DFT (PBEsol) run on Co9Pd5 (space group P3m1) finished: lattice constant a = 2.602 Å, lattice constant c = 28.87 Å, density = 10.42 g/cm³, mean distance to the nearest neighbour = 2.490 Å
HSE06@PBE run on La3O6Y (space group No. 156), ε_[1-100] = -3%, uniaxial finished: calculated band gap = 5.77 eV
revPBE+D3(BJ) run on In3GaN3As (space group Amm2) finished: volume = 17.3 Å³ per atom
MEAM (force field) run on Fe5Mn3 (space group No. 229) (remark: without LO-TO splitting) finished: highest zone-center phonon = 269 cm⁻¹
SevenNet-0 (machine-learned potential) run on AsGa4P2Sb (space group No. 111) finished: elastic constant C44 = 29.68 GPa, Poisson's ratio (Hill average) = 0.316, Vickers hardness (empirical estimate) = 3.863 GPa, longitudinal speed of sound in a polycrystal = 4.452 km/s, transverse speed of sound in a polycrystal = 2.311 km/s, elastic Debye temperature = 269.6 K
DFT (PBEsol) run on CSi7 (space group No. 146), -0.8% isotropic strain within the (0001) plane finished: strain normal to the (0001) plane = 0.482 %
DFT (PBE) run on S2SeZn3 (space group No. 156) finished: static dielectric constant = 9.9
DFT-LDA run on rock-salt GeSe (space group No. 225) finished: formation energy = -0.24 eV per atom; vs measured: GeSe (Pnma): formation enthalpy -50.3 kJ/mol, or -0.26066 eV/atom (298.15 K)
GFN1-xTB (tight binding) run on wurtzite InN (space group P63mc), +1.5% shear strain between [11-20] and [0001] (remark: without LO-TO splitting) finished: highest zone-center phonon = 432 cm⁻¹; vs measured: InN (F-43m): highest zone-centre phonon 457 cm⁻¹ (film, Raman scattering)
DFT (PBEsol) run on MgMnO2 (space group No. 123) (remark: not the ground state) finished: density = 4.565 g/cm³, mean distance to the nearest neighbour = 1.995 Å, lattice constant a = 3.744 Å, lattice constant c = 2.887 Å, mean distance from the Mn site to its 4 nearest neighbours = 1.872 Å
DFT (PBE) run on MoReS3Se, two-dimensional (2D) nanosheet (remark: doubtful) finished: work function = 4.58 eV
DFT (PBEsol) run on ordered W0.5Mo0.5O3 (space group No. 4) finished: lattice constant a = 3.900 Å, lattice constant b = 7.602 Å, lattice constant c = 7.427 Å, density = 5.667 g/cm³, mean distance to the nearest neighbour = 1.786 Å, β of the conventional cell = 90.02 °
PBE+D3(BJ) run on Mo3SeTe7W (space group No. 6) finished: calculated band gap = 0.00 eV
rigid-ion Morse (force field) run on CaO6SrZr2 (space group No. 123) finished: lowest optical phonon at the zone centre (negative if imaginary) = -176.2 cm⁻¹
MACE-MPA-0 (machine-learned potential) run on NaTiNBr (space group R3m) finished: volume = 16.7 Å³ per atom
DFT-LDA run on O3PbZr (space group No. 140) finished: calculated band gap = 2.08 eV